Calculated properties

crystal, symmetry, system, theory, remark, result, experiment
tetragonal HfWO4, #109, -, HSE06, doubtful: it includes the strain energy of another functional's geometry, ΔEf -2.6 eV/atom, -
tetragonal TaSiC2, #115, with the lattice vectors of TiSiC2, MS2, -, density of electronic states g(E) within roughly 0.2 eV on either side of the Fermi level 0.491 states/eV per atom; average vF 4.276 10⁵ m/s, -
tetragonal Au4Cu3In, #139, -, r2SCAN, -, ΔEf -0.1 eV/atom, -
tetragonal Ta6Mo, #139, under 3 GPa, WC, -, density of electronic states g(E) within roughly 0.2 eV on either side of the Fermi level 1.141 states/eV per atom, -
tetragonal Ti2Co3Al, #123, -, TM, -, V/N 12 Å³/atom, -
tetragonal V2Ru4ZnSi, #129, "(100) biaxial strain, ε = +1.5%", r2SCAN, -, V/N 13 Å³/atom, -
orthorhombic TiV4, #69, -, MACE-MPA-0 (machine-learned potential), -, V/N 14 Å³/atom, -
1T-tantalum disulfide, -, -, rev-vdW-DF2, -, V/N 19 Å³/atom, TaS2 (Fmm2): volume 35.06 Å³/atom (diffraction)
trigonal SnNbMoS6, #156, -, r2SCAN+rVV10, -, V/N 20 Å³/atom, -
rhombohedral SrB2MnO6, #148, 120° magnetic spiral, PBEsol, -, highest spin magnetic moment among all atomic sites 2.702 Bohr magnetons; ΔE vs. the calculation with initially parallel spins 7.488 meV per Mn atom, -
monoclinic RbAg3S2, #12, -, PBEsol, doubtful: the gap is so narrow that the bands may be inverted, hole effective mass (harmonic mean over directions) 0.734 m_0, -
tetragonal Sr3Mg4Y, #123, -, r2SCAN, -, V/N 34 Å³/atom, -
trigonal Ru6PtNi2, #164, under 1.5 GPa, r2SCAN, -, V/N 13 Å³/atom, -
rhombohedral NbSnPtTe6, #146, +2% biaxial (0001) strain at constant perpendicular cell length, rVV10, -, "density of electronic states g(E) within roughly 0.2 eV on either side of the Fermi level 0.506 states/eV per atom; strain energy 7.282 meV atom⁻¹; average in-plane normal stress (+ tensile, − compressive) 1.831 GPa", -
CoCuSn, I4mm, at 8 GPa, PBEsol+DMFT, -, long-time d-shell moment in the paramagnet (maximum over sites) 0.435 Bohr magnetons; highest instantaneous on-site magnetic moment of the d electrons 1.381 Bohr magnetons; quasiparticle mass enhancement 1.814, -
YAlPAs, Cm, -, SCAN+rVV10, -, V/N 23 Å³/atom, -
tetragonal Ir2CuAl, #123, -, vdW-DF-C09, -, lowest optical phonon frequency at Γ (imaginary shown as negative) 77.11 1/cm, -
Ca5MgTe5S, Cm, -, PBEsol, -, hole effective mass (harmonic mean over directions) 0.372 m_0, -
Ti2AuAg, I4/mmm, -, MACE-MPA-0 (machine-learned potential), -, Debye temperature derived from elastic moduli 255.7 K, -
Zn2InPN4, I-4, -, optB88-vdW, -, me* 0.23 m_0, -
dry ice (carbon dioxide), -, under 2 GPa, HSE06+D3, -, lattice constant a 5.390 Å; density 1.867 g cm⁻³; mean nearest-neighbour distance 1.160 Å; shortest O–neighbor distance in the first coordination shell 1.160 Å; first-shell O bond distance (max.) 1.160 Å; relative change in volume ΔV/V0 -14.62 %, "CO2 (cubic, Pa-3) at ambient pressure: a = 5.64 Å, density 1.56 g/cm³ (194 K)"
h-tungsten trioxide, #191, -, SOGGA, -, V/N 15 Å³/atom, volume 14.99 Å³/atom (diffraction)
rhombohedral Pb3Si13, #160, under 2 GPa, PBEsol, -, density of electronic states g(E) within roughly 0.4 eV on either side of the Fermi level 0.176 states/eV per atom, -
cubic Ti3Pb, #221, -, PBEsol+SOC, -, density of electronic states g(E) within roughly 0.2 eV on either side of the Fermi level 1.585 states/eV per atom, -